DFT results

* HfTi3Ni4Sn4 [P-43m]: DFT (PBEsol) longitudinal sound speed in the polycrystalline material 5.373 km/s, polycrystalline transverse sound velocity 3.026 km/s, Debye temperature (elastic) 387.9 K
* AlB2-type TaB₂: PET-OMAD-S (machine-learned potential) elastic constant C44 222.2 GPa, Hill-averaged Poisson ratio 0.223, longitudinal sound speed in the polycrystalline material 6.415 km/s, polycrystalline transverse sound velocity 3.829 km/s, Debye temperature (elastic) 605.9 K; vs observed: Debye temperature 452 K (calorimetric, low-temperature heat capacity)
* antifluorite Li2S [Fm-3m]: DFT (PBE) volume per atom 15.4 Å³/atom; vs observed: volume 15.62 Å³/atom (diffraction)
* C2 Hf1 Ta1 [P4/mmm]: MACE-MPA-0 (machine-learned potential) polycrystalline shear modulus in the Voigt-Reuss-Hill approximation 230.5 GPa, Young's modulus E in the Hill approximation 560.5 GPa, elastic constant C11 633.8 GPa, elastic constant C12 214.1 GPa, elastic constant C13 145.6 GPa, elastic constant C33 679.3 GPa; vs observed: C2 Hf1 Ta1 (alloy, Fm-3m): Young's modulus 549 GPa (95.7% dense)
* defect chalcopyrite HgGa₂S₄: DFT-LDA electron effective mass 0.18 m₀
* B6 Hf2 Lu1 [R3̄m]: DFT (PBE) (remark: doubtful: it includes the strain energy of another functional's geometry) formation enthalpy -0.91 eV atom⁻¹
* Ca2 I1 P1 [R3̄m], -2.4% biaxial strain in the (11-20) plane: DFT (PBEsol) (remark: without LO-TO splitting) ω_max(Γ) 277 cm^-1
* Al1 Ga1 N2 [R3m], +1% uniaxial strain along [1-100]: DFT (PBEsol) bulk elastic modulus 191 GPa
* As2 Ga1 In1 [P4̄m2], on the lattice of InGaP2: DFT (PBEsol) calculated bandgap energy 0.48 eV; vs observed: Ga0.5In0.5As (alloy): band gap 0.8 eV (polycrystal, 100 K, direct, n = 5e16 to 2.5e18 cm-3, photoconductivity)
* antifluorite Na₂Se [Fm3̄m]: DFT (PBEsol) calculated bandgap energy 1.99 eV
* CuAu-ordered GaAlAs₂, -1.2% uniaxial strain along [001]: DFT (PBEsol) polycrystalline shear modulus in the Voigt-Reuss-Hill approximation 41.21 GPa, Young's modulus E in the Hill approximation 103.8 GPa, elastic constant C11 133.9 GPa, elastic constant C12 28.78 GPa, elastic constant C13 54.03 GPa
* ZrWC2 [P-6m2]: PET-OMat-S (machine-learned potential) formation enthalpy -0.44 eV atom⁻¹
* O4 Ta1 Tl3 [I4̄3m]: DFT (r2SCAN) calculated Eg (direct) 3.162 eV
* hexagonal La2O2S [P-3m1], +2.4% biaxial strain in the (0001) plane, other dimensions held: DFT (r2SCAN) mean nearest-neighbor separation 2.531 Å, distance from lanthanum to the closest atom in its first coordination shell 2.388 Å, longest La bond length in the first coordination shell 2.480 Å
* Rb2AgBiCl6 [Fm-3m]: HSE06@PBE calculated Eg (direct) 3.908 eV
* δ-AuSn [P6₃/mmc], +1.6% biaxial strain in the (11-20) plane, other dimensions held: PW91 near-Fermi-level density of states (DOS, window half-width ≈ 0.2 eV) 0.353 states/eV per atom, average band velocity magnitude at EF 11.24 10⁵ m/s, avg. in-plane stress (+ = tension) 2.371 GPa
* 3C-SiC [F-43m], -2.4% uniaxial strain along [110]: GFN1-xTB (tight binding) volume per atom 11.1 Å³/atom; vs observed: unstrained SiC (F-43m): volume 10.35 Å³/atom (diffraction)
* NaNGeO [R3m]: DFT (PBEsol) (remark: doubtful: the cell is unstable against strain in DFT) elastic constant C11 32.10 GPa, elastic constant C12 15.48 GPa, elastic constant C13 16.83 GPa, elastic constant C33 89.63 GPa, elastic constant C44 -86.67 GPa
* AlB2-type ZrB₂ [P6/mmm], at 5 GPa: DFT (PBEsol) elastic constant C33 482.7 GPa, elastic constant C44 281.8 GPa, Hill-averaged Poisson ratio 0.141, longitudinal sound speed in the polycrystalline material 9.827 km/s, polycrystalline transverse sound velocity 6.350 km/s, Debye temperature (elastic) 966.4 K; vs observed: ZrB2 (P6/mmm) at ambient pressure: C33 436.1 GPa (single crystal, 300 K), Poisson's ratio 0.144 (298 K), Debye temperature 585 K (calorimetric, low temperature, acoustic modes only convention, low-temperature heat capacity); ZrB2 (hexagonal, P6/mmm) at ambient pressure: C44 248 GPa
* N2 Nb1 Ti1 [R3m]: DFT (PBEsol) (remark: without LO-TO splitting) ω_max(Γ) 573 cm^-1
* rock-salt TiN, -1.2% uniaxial strain along [110]: SevenNet-0 (machine-learned potential) volume per atom 9.6 Å³/atom; vs observed: unstrained TiN (Fm-3m): volume 9.51 Å³/atom (diffraction)
* Al1 Ga1 P2 [R3m]: DFT (PBEsol) (remark: doubtful) electron effective mass 0.39 m₀
* Al2 Bi1 N4 Sc1 [R3̄m], on the lattice of YScAl2N4: DFT (PBEsol) mean nearest-neighbor separation 2.134 Å, mean distance d_avg of the 6 nearest atoms from the Bi site 2.459 Å
* zinc-blende CdSe [F-43m], -2.4% uniaxial strain along [001], other dimensions held: DFT-LDA electron effective mass 0.05 m₀; vs observed: CdSe (F-43m): electron mass 0.119 m_e (film, doped, 10.5 nm, 4.2 K, cyclotron resonance)
* fcc Ir [Fm-3m], +4.5% shear strain between [001] and [110]: GFN1-xTB (tight binding) energy relative to the unstrained structure 13.35 meV atom⁻¹, shearing stress (τ) 5.681 GPa
* 2H-AgAlO₂: DFT-LDA electron effective mass 0.51 m₀
* C7 Ge1 [P4̄3m]: DFT (r2SCAN) formation enthalpy 0.73 eV atom⁻¹
* 3R-InCuO₂: DFT (r2SCAN) calculated Eg (direct) 1.232 eV
* Mo5 Pt2 W1 [P4̄m2]: PET-OMat-S (machine-learned potential) elastic constant C44 54.73 GPa, Hill-averaged Poisson ratio 0.362, longitudinal sound speed in the polycrystalline material 5.046 km/s, polycrystalline transverse sound velocity 2.345 km/s, Debye temperature (elastic) 313.9 K
* Nb₂AlC MAX phase [P6₃/mmc], +3.6% uniaxial strain along [0001]: DFT (PBE) volume per atom 14.9 Å³/atom
* HfZrSi2O8 [I-4m2]: LAK (remark: doubtful: it includes the strain energy of another functional's geometry) formation enthalpy -3.51 eV atom⁻¹
* C2 Mo1 Ta1 [P3̄m1]: DFT (PBEsol) Debye temperature (elastic) 626.9 K